Experimentally, undoped InF3 (R-3c) has a band gap of 8.2 eV. At the HSE06@PBE level, the point defect Ga_In in rhombohedral InF3 (space group R-3c) (1 out of 8) shows a calculated widest band gap in the vicinity of the Fermi level of 6.013 eV and a calculated E_LUMO − E_HOMO of 6.013 eV.

According to HSE, the point defect La_Bi^× in a sheet of LaBiI6 (32-atom host supercell) has a calculated widest band gap in the vicinity of the Fermi level of 3.935 eV and a calculated E_LUMO − E_HOMO of 3.935 eV.

According to HSE06@PBE, the point defect Sn_i^× in tetragonal Mg2SnSiN4 (space group I-4) (32-atom host supercell) (remark: doubtful) has a calculated widest band gap in the vicinity of the Fermi level of 0.764 eV.

As measured, undoped Si3N4 (amorphous) has a band gap of 5.0 eV (stoichiometric). According to GGA-PBE, the point defect Al_Si in willemite-II Si3N4 (space group I-43d) (doped with 16.7% aluminum) has a calculated widest band gap in the vicinity of the Fermi level of 4.040 eV and a calculated E_LUMO − E_HOMO of 0.000 eV.

In experiments on unstrained CdS (greenockite, P63mc), the band gap is 2.4 eV. At the r2SCANh level, CdS (space group I-4m2) (under +2% of biaxial strain in the (001) plane) shows a calculated widest band gap in the vicinity of the Fermi level of 1.952 eV and a calculated E_LUMO − E_HOMO of 1.952 eV.

As measured, Si0.5Ge0.5 (alloy, amorphous) has an optical gap of 1.43 eV (film, hydrogenated a-Si,Ge:H, about 50 at.% Ge, magnetron sputtered, Tauc plot). According to r²SCAN, the point defect Li_i^× in triclinic SiGe (space group P1) (32-atom host supercell) has a calculated widest band gap in the vicinity of the Fermi level of 0.729 eV and a calculated E_LUMO − E_HOMO of 0.000 eV.

According to HSE, tetragonal InGa2AlP4 (space group P-4m2) has a calculated widest band gap in the vicinity of the Fermi level of 2.150 eV and a calculated E_LUMO − E_HOMO of 2.150 eV.

At the LDA level, the point defect V_As^× in rhombohedral K4BePAs (space group R3m) (28-atom host supercell) (remark: doubtful) shows a calculated widest band gap in the vicinity of the Fermi level of 1.075 eV.

At the HSEsol level, the point defect Ga_Sn (site 1 of 2) in monoclinic SnGeSiN4 (space group Pm) (1 out of 4) shows a calculated widest band gap in the vicinity of the Fermi level of 2.135 eV, a calculated E_LUMO − E_HOMO of 0.000 eV and a maximum local spin moment of 0.212 Bohr magnetons.

At the PBE0 level, tetragonal RbAgO (space group I4/mmm) shows a calculated widest band gap in the vicinity of the Fermi level of 3.682 eV and a calculated E_LUMO − E_HOMO of 3.682 eV.

Experimentally, undoped NaRhO2 (R-3m) has a band gap of 1.8 eV (298 K, UV-vis diffuse reflectance). According to GGA-PBEsol, the point defect Mg_Na in O3-NaRhO2 (biaxial ε_∥ = -3% on (0001), 14.3% Mg) has a calculated widest band gap in the vicinity of the Fermi level of 1.005 eV and a calculated E_LUMO − E_HOMO of 0.000 eV.

At the LDA level, cubic Li3OCl (space group Pm-3m) shows a calculated widest band gap in the vicinity of the Fermi level of 4.694 eV and a calculated E_LUMO − E_HOMO of 4.694 eV.

Measurements on CaF2 (Fm-3m) find a band gap of 12.6 eV. At the HSEsol level, fluorite CaF2 shows a calculated widest band gap in the vicinity of the Fermi level of 9.681 eV and a calculated E_LUMO − E_HOMO of 9.681 eV.

According to GGA-PBEsol, the point defect V_Al^× (site 1 of 6) in monoclinic Al2PAs (space group Cm) (48-atom host supercell) has a calculated widest band gap in the vicinity of the Fermi level of 1.075 eV and a calculated E_LUMO − E_HOMO of 0.000 eV.

As measured, Cd0.6Mg0.4Te (alloy, F-43m) has a band gap of 2.35 eV (film, 5 K). At the LAK level, triclinic Mg2Cd3Te5 (space group P1) shows a calculated widest band gap in the vicinity of the Fermi level of 1.675 eV and a calculated E_LUMO − E_HOMO of 1.675 eV.

Experiment gives undoped Cs2PtI6 (Fm-3m) an optical gap of 1.3 eV (powder, UV-vis-NIR with integrating sphere). According to GGA-PBEsol, the point defect Fe_Pt in vacancy-ordered double perovskite Cs2PtI6 (1 out of 4) (remark: doubtful: the moment doesn't fit the electron count, so bands are partly filled on this k-mesh) has a calculated widest band gap in the vicinity of the Fermi level of 0.244 eV and a calculated E_LUMO − E_HOMO of 0.000 eV.

In the lab, TiO2 (anatase, I41/amd) shows a band gap of 3.2 eV (bulk value). According to B3LYP, orthorhombic TiO2 (space group C222_1) has a calculated widest band gap in the vicinity of the Fermi level of 5.138 eV and a calculated E_LUMO − E_HOMO of 5.138 eV.

At the GGA-PBE level, the point defect Al_Ge (next to 4 Ge) in orthorhombic Ge2Si (space group Imma) (1 out of 20) shows a calculated widest band gap in the vicinity of the Fermi level of 0.334 eV and a calculated E_LUMO − E_HOMO of 0.000 eV.

According to r²SCAN, the point defect V_C^× in novgorodovaite (CaCH2O3Cl) (32-atom host supercell) has a calculated widest band gap in the vicinity of the Fermi level of 2.848 eV and a calculated E_LUMO − E_HOMO of 2.848 eV.

At the GGA-PBEsol level, the point defect V_Sn^× in orthorhombic SnGeO4 (space group Pmn2_1) (24-atom host supercell) shows a calculated widest band gap in the vicinity of the Fermi level of 0.979 eV and a calculated E_LUMO − E_HOMO of 0.000 eV.

At the r²SCAN level, orthorhombic GaB5As6 (space group Pmm2) shows a calculated widest band gap in the vicinity of the Fermi level of 0.593 eV and a calculated E_LUMO − E_HOMO of 0.593 eV.

At the LDA level, InGa3P3As (space group P3m1) shows a calculated widest band gap in the vicinity of the Fermi level of 0.632 eV and a calculated E_LUMO − E_HOMO of 0.632 eV.

Experimentally, Mo0.5W0.5Se2 (monolayer, P63/mmc) has an optical gap of 1.63 eV (monolayer, 12 K, photoluminescence). At the LDA level, the point defect Se_W^× in hexagonal WMoSe4 (space group P-6m2) (24-atom host supercell) shows a calculated widest band gap in the vicinity of the Fermi level of 0.263 eV and a calculated E_LUMO − E_HOMO of 0.000 eV.

At the HSE06+D3(BJ) level, the point defect V_Cd^× in cubic perovskite CsCdF3 (40-atom host supercell) (remark: doubtful) shows a calculated widest band gap in the vicinity of the Fermi level of 4.963 eV.